formula & symmetry & system & method & remark & m$_{e}$* [m0] & observed \\
\hline
Ge3Hf3N8 & P-6 & - & DFT (PBE) & - & 0.33 & - \\
ScSb3Se2Te4 & R3m & - & PBE+D3(BJ) & doubtful: the gap is so narrow that the bands may be inverted & 0.18 & - \\
cubic perovskite CsCdF3 & Pm-3m & -2.4% biaxial strain in the (001) plane & DFT-LDA & - & 0.38 & - \\
monoclinic Zn$_{2}$Mg$_{5}$O$_{7}$ & C2/m & - & optB86b-vdW & - & 0.32 & - \\
La2O2Se & P-3m1 & +1% biaxial strain in the (10-10) plane & DFT (r2SCAN) & doubtful & 0.91 & - \\
rhombohedral CdK$_{4}$P$_{2}$ & R$\bar{3}$m & - & DFT (r2SCAN) & - & 0.29 & - \\
cubic CdIn$_{2}$S$_{4}$ (cadmium indium sulfide) & Fd$\bar{3}$m & on the lattice of MgIn2S4 & DFT (PBEsol) & - & 0.12 & unstrained CdIn2S4 (Fd-3m): electron mass = 0.19 m_e (single crystal, density-of-states mass from Seebeck and Hall measurements) \\
Si2CO6 & C222 & - & DFT (PBEsol) & - & 0.54 & - \\
hexagonal PbFCl & P6$_{3}$/mmc & - & DFT (PBE) & - & 0.60 & - \\
monoclinic Mo$_{3}$WS$_{3}$Te$_{5}$ & Pm & -0.8% biaxial strain in the (001) plane & DFT (r2SCAN) & doubtful & 0.59 & - \\
In$_{8}$Te$_{4}$Se$_{3}$S & - & two-dimensional crystal, +3% biaxial strain in its plane & DFT (PBEsol) & - & 0.18 & - \\
Ga2Al4As3Sb3 & Cm & +0.75% biaxial strain in the (100) plane & PBE+D3(BJ) & - & 0.07 & - \\
hexagonal BaCl$_{2}$ (barium chloride) & P$\bar{6}$2m & -1% uniaxial strain along [11-20] & LAK & - & 0.58 & - \\
monoclinic HfZrO$_{4}$ (HZO) & Pc & - & PBEsol+U & - & 1.83 & - \\
rhombohedral Al$_{3}$LuO$_{6}$ & R3 & - & DFT (PBEsol) & - & 0.39 & - \\
Al3AsSb2 & Imm2 & - & revPBE+D3(BJ) & - & 0.36 & - \\
PbHfO3 & Amm2 & +2.4% biaxial strain in the (100) plane, other dimensions held & GLLB-SC & - & 0.41 & - \\
trigonal Rb$_{3}$BrI$_{2}$ & P$\bar{3}$m1 & - & DFT (PBE) & - & 0.36 & - \\
trigonal Al$_{2}$GaIn$_{3}$N$_{6}$ & P3m1 & - & DFT (PBEsol) & - & 0.11 & - \\
Sr2HfSnO6 & P4/m & - & TPSS & doubtful & 0.37 & - \\
monoclinic Al$_{8}$As$_{7}$Sb & Pm & +1.2% uniaxial strain along [010] & DFT (PBEsol) & - & 0.20 & - \\
Sc2GaAlO6 & Cm & - & DFT-LDA & - & 0.56 & - \\
3R-MoSSe & R3m & -2% uniaxial strain along [11-20] & GFN1-xTB (tight binding) & doubtful & 0.91 & - \\
trigonal Al$_{3}$As$_{2}$Sb & P3m1 & -0.5% biaxial strain in the (0001) plane & DFT (PBEsol) & - & 0.20 & - \\
AlTaO4 & P-4m2 & - & DFT (PBE) & doubtful & 0.79 & - \\
rhombohedral AlScN$_{2}$ & R$\bar{3}$m & -0.5% biaxial strain in the (10-10) plane & DFT (PBEsol) & doubtful & 0.35 & - \\
trigonal Hf$_{5}$S$_{7}$Se$_{3}$ & P3m1 & - & r²SCAN+D3(BJ) & - & 0.55 & - \\
orthorhombic ZrHfSrBaO$_{6}$ & Pmmm & - & DFT (PBE) & - & 0.51 & - \\
cubic In$_{3}$AlP$_{4}$ & P$\bar{4}$3m & +1% uniaxial strain along [110] & DFT (PBEsol) & - & 0.10 & - \\
rhombohedral GaInZn$_{3}$O$_{6}$ & R3m & +3% uniaxial strain along [0001], other dimensions held & PBE+D3(BJ) & - & 0.15 & unstrained GaInZn3O6 (R-3m): electron mass = 0.2 m_e (Seebeck coefficient against carrier density) \\
trigonal Zn$_{2}$CdMgS$_{4}$ & P3m1 & +0.75% uniaxial strain along [11-20] & DFT (PBE) & - & 0.18 & - \\
cubic CsMgF$_{3}$ (cesium magnesium fluoride) & Pm$\bar{3}$m & +1.5% uniaxial strain along [111] & DFT (PBE) & - & 0.44 & - \\